Simulation summary

| Compound | Symmetry | Functional | Remark | Calculated band gap [eV] | experimental value |
|---|---|---|---|---|---|
| benitoite-type CaKP₃O₉ | - | hybrid DFT (HSE06) | - | 7.04 | - |
| monoclinic Zn₂Sb₂O₇ | #15 | GW (G0W0 from r2SCAN) | - | 4.28 | - |
| tetragonal Ir₂ScSi₂ | #139 | DFT (r2SCAN) | - | 0.00 | - |
| tau-boride Co₂₁Hf₂B₆ | - | DFT (r2SCAN) | - | 0.00 | - |
| orthorhombic RuNiSc | #74 | DFT (r2SCAN) | - | 0.00 | - |
| orthorhombic RhMn₂ | #63 | DFT (r2SCAN) | - | 0.00 | - |
| alpha-cristobalite GeO2 | P41212 | hybrid DFT (HSE06) | - | 5.45 | GeO2 (amorphous): optical gap = 5.63 eV |
| cubic Cs₂O | #225 | hybrid DFT (HSE06) | - | 2.82 | Cs2O (R-3m): optical gap = 1.65 eV (an indirect edge, at 4.2 K, by optical absorption) |
| La2Zr2O7 | Cmc21 | hybrid DFT (HSE06) | - | 5.34 | - |
| monoclinic Al₂Se₃ | #9 | evGW0 | - | 3.72 | band gap = 3.1 eV |
| tetragonal Ta₃Ca₂Na₂O₁₀ | #139 | DFT (r2SCAN) | - | 0.00 | - |
| orthorhombic CoLaC₂ | #38 | DFT (r2SCAN) | - | 0.00 | - |
| rock-salt SnS | Fm-3m | hybrid DFT (HSE06) | without spin-orbit coupling | 0.00 | SnS (Pnma): band gap = 1.08 eV (300 K, optical absorption) |
| antiperovskite Sr₃SbN | - | G0W0 with spin-orbit coupling | - | 1.13 | optical gap = 1.15 eV (at an unstated temperature, by diffuse reflectance, on a powder) |
| CuBS2 | I-42d | hybrid DFT (HSE06) | - | 2.76 | band gap = 3.61 eV (powder, UV-Vis diffuse reflectance) |
| Ca2ScSbO6 | P21/c | DFT (r2SCAN) | - | 4.60 | - |
| Ba3SiI2 | Fddd | hybrid DFT (HSE06) | - | 0.64 | - |
| orthorhombic Li₅PS₄Cl₂ | #38 | hybrid DFT (HSE06) | - | 3.85 | - |
| orthorhombic MgBa₂Te₃ | #62 | SCAN | - | 1.94 | - |
| orthorhombic CdNiLa | #63 | DFT (r2SCAN) | - | 0.00 | - |
| triclinic Mg₂B₂O₅ | - | hybrid DFT (HSE06) | - | 7.17 | - |
| LaGaO3 | Pm-3m | DFT (r2SCAN) | - | 3.89 | LaGaO3 (Pnma): band gap = 4.4 eV |
| AlPSe4 | I222 | hybrid DFT (HSE06) | - | 2.86 | - |
| Tl3PaF8 | Pm-3m | hybrid DFT (HSE06) | - | 4.42 | - |